According to MACE-MPA-0 (machine-learned potential), ScBa2NbO6 [P4/mmm] (biaxial ε_∥ = +1.6%, (001) plane) has a strain energy E_s of 6.784 meV atom⁻¹ and an average in-plane normal stress (+ tensile, − compressive) of 4.529 GPa. At the GFN1-xTB (tight binding) level, Ge3Si [P-4m2] (under +1.5% shear between [100] and [001]) (remark: without LO-TO splitting) shows a highest-frequency Γ mode without LO–TO splitting of 322 cm⁻¹. At the HSE06@PBE level, Tl2LiInCl6 [P-3m1] (uniaxial [0001] strain of -1%) shows a theoretical E_g of 4.8 eV. According to PET-MAD-S 1.6 (machine-learned potential), HfWO5 [Pmn2_1] (at 4 GPa) has a volume per atom of 14 Å^3/atom. According to r²SCAN, Co2Si [P-62m] (at 5 GPa) has a theoretical E_g of 0.0 eV. Experiment gives Co2Si (Pnma) at ambient pressure a band gap of 0 eV (metallic, no gap). At the SevenNet-0 (machine-learned potential) level, KNbSe3 [R3m] (remark: without LO-TO splitting) shows a highest-frequency Γ mode without LO–TO splitting of 264 cm⁻¹. According to PW91, Fe3Pt4Ni5 [Pmmm] (uniaxial [001] strain of +2.4%) has a density of states within about 0.4 eV of the Fermi energy of 0.923 states/eV per atom, a spin polarisation of the electronic states near the Fermi level of -49.42 % and a largest local spin magnetic moment μ_spin of 2.966 Bohr magnetons. At the AM05 level, Au2BiScO4 [P-3m1] (biaxial ε_∥ = -1.5%, (0001) plane) shows a volume per atom of 16 Å^3/atom. According to GGA-PBE, Mo2CoNi [P2/m] (on the lattice of Fe2CoNi) has a density of states within about 0.2 eV of the Fermi energy of 1.074 states/eV per atom and an avg. Fermi velocity v_F of 3.009 10⁵ m/s. According to GGA-PBEsol, MgY4ScIr2 [R-3m] has a density of states within about 0.2 eV of the Fermi energy of 0.810 states/eV per atom. According to MACE-MPA-0 (machine-learned potential), RePdAgIn [F-43m] has an E_form of 0.5 eV/atom. According to PET-OMAD-S (machine-learned potential), Au7Pd3Sn2Bi3 [P3m1] (remark: without LO-TO splitting) has a highest-frequency Γ mode without LO–TO splitting of 177 cm⁻¹. At the GGA-PBEsol level, MoCr3Si4 [R3] shows an a of 6.529 Å, a c-axis length of 8.080 Å, a crystal density of 6.084 g/cm^3 and an average nearest-neighbour interatomic distance of 2.326 Å. According to GGA-PBEsol, Ca2ZrTiO6 [P4/mmm] has a theoretical E_g of 1.6 eV. At the HSE level, ZrTiPd2Sn2 [P-4m2] (at 4 GPa) shows a theoretical E_g of 0.8 eV. According to MACE-MPA-0 (machine-learned potential), Fe2RuPd [P4/mmm] (remark: not the ground state) has a lowest ω_opt(Γ) (< 0 if imaginary) of 91.25 cm⁻¹. At the r²SCAN level, In2B2AsSb3 [Imm2] (at 0.5 GPa) shows a volume per atom of 23 Å^3/atom. At the GGA-PBEsol level, BaAl2 [Fd-3m] shows a volume per atom of 25 Å^3/atom. According to GGA-PBE, ZrPtSi [F-43m] (on the lattice of TiPtSi) has an average nearest-neighbour interatomic distance of 2.556 Å and a mean bond length between the Zr site and its 4 nearest neighbours of 2.556 Å. At the HSE level, a two-dimensional structure of moly disulfide (in-plane uniaxial ε = +0.5%, ⊥ shortest lattice translation) shows an ionisation energy of 6.4 eV. According to GGA-PBE, tetragonal strontium magnesium tungstate (biaxial ε_∥ = +1%, (001) plane) has a theoretical minimum vertical band gap of 3.022 eV. In the lab, unstrained Sr2MgWO6 (I4/m) shows an optical gap of 3.6 eV (at room temperature, from the onset of optical absorption). According to r2SCAN+SOC, Sr3Zr2TiO9 [Cmmm] (under +2.25% shear between [010] and [100]) has an electron effective mass m* of 0.75 m_0. According to rev-vdW-DF2+U, Sr2Ti2Sb2OF2 [I4/mmm] (+1% biaxial strain in the (001) plane) has a density of states within about 0.2 eV of the Fermi energy of 0.387 states/eV per atom. At the GGA-PBEsol level, YInTeSe [R3m] shows a volume per atom of 29 Å^3/atom. According to GW (G0W0 from LDA), perovskite potassium trifluoromagnesate [Pm-3m] (biaxial ε_∥ = +1%, (001) plane) has a theoretical E_g of 11.6 eV. At the GGA-PBEsol level, KLaSnRuO6 [F-43m] shows a theoretical E_g of 0.0 eV. According to SCAN, Ba2ZrTiO6 [Fm-3m] has a volume per atom of 14 Å^3/atom. According to CHGNet 0.3.0 (machine-learned potential), InCrF4 [P-43m] has a lowest ω_opt(Γ) (< 0 if imaginary) of -128.0 cm⁻¹. According to revTPSS, ScAu2 [P6/mmm] (at 3 GPa) has a density of states within about 0.2 eV of the Fermi energy of 0.764 states/eV per atom and an avg. Fermi velocity v_F of 4.404 10⁵ m/s. At the HSE level, In2AsSb [P-4m2] (at 3 GPa) (remark: doubtful: the gap is so narrow that the bands may be crossed or inverted) shows a theoretical E_g of 0.1 eV. Experiment gives InAs0.50Sb0.50 (alloy, zinc blende, F-43m) a band gap of 0.11 eV (film, 5 K, magneto-infrared transmission). At the PET-OMAD-S (machine-learned potential) level, wurtzite indium monoantimonide shows a volume per atom of 35 Å^3/atom. As measured, InSb (F-43m) has a volume of 34.12 Å³/atom (diffraction). According to MACE-MPA-0 (machine-learned potential), MnCoSi [Pnma] has a volume per atom of 12 Å^3/atom. Experiment gives it a volume of 12.27 Å³/atom (diffraction).